Calculated properties

DFT-PBEsol run on zinc-blende aluminium antimonide, +2.25% uniaxial strain along [111], other dimensions held finished: average nearest-neighbor distance ⟨dNN⟩ = 2.680 Å, smallest first-neighbour distance of antimony = 2.680 Å, distance from Sb to its farthest first-shell neighbor = 2.703 Å
DFT-r2SCAN run on SnSi5 in I-4m2, +3% biaxial strain in the (001) plane, other dimensions held finished: average nearest-neighbor distance ⟨dNN⟩ = 2.458 Å, smallest first-neighbour distance of silicon = 2.430 Å, distance from Si to its farthest first-shell neighbor = 2.593 Å
DFT-PBEsol run on ordered In0.5Al0.5P in P3m1, -4.5% biaxial strain in the (0001) plane, other dimensions held finished: average nearest-neighbor distance ⟨dNN⟩ = 2.346 Å, smallest first-neighbour distance of aluminum = 2.310 Å, distance from Al to its farthest first-shell neighbor = 2.330 Å
DFT-PBEsol run on NbIn in I41/amd, on the lattice of NbAl finished: average nearest-neighbor distance ⟨dNN⟩ = 2.764 Å, In-site bond length averaged over the 12 nearest neighbours = 2.864 Å
DFT-PBEsol run on cubic BaF2 in Fm-3m (remark: doubtful) finished: average nearest-neighbor distance ⟨dNN⟩ = 2.655 Å, unit-cell parameter a = 6.131 Å, Ba-site bond length averaged over the 8 nearest neighbours = 2.655 Å [experiment: a = 6.18 Å (CaF2 type (C1))]
DFT-PBEsol run on TiVC2 in P4/mmm, on the lattice of TiNbC2 finished: average nearest-neighbor distance ⟨dNN⟩ = 2.187 Å, V-site bond length averaged over the 6 nearest neighbours = 2.190 Å
DFT-PBEsol run on NbPt2 in Immm finished: average nearest-neighbor distance ⟨dNN⟩ = 2.783 Å, unit-cell parameter a = 2.787 Å, b-axis lattice constant = 3.951 Å, lattice constant c = 8.452 Å, Nb-site bond length averaged over the 12 nearest neighbours = 2.796 Å [experiment: a = 2.801, b = 3.951, c = 8.459 Å (diffraction, on the paper's own axes)]
DFT-PBEsol run on MgLi2In in Fm-3m, on the lattice of MgAg2In finished: average nearest-neighbor distance ⟨dNN⟩ = 2.875 Å, Li-site bond length averaged over the 8 nearest neighbours = 2.875 Å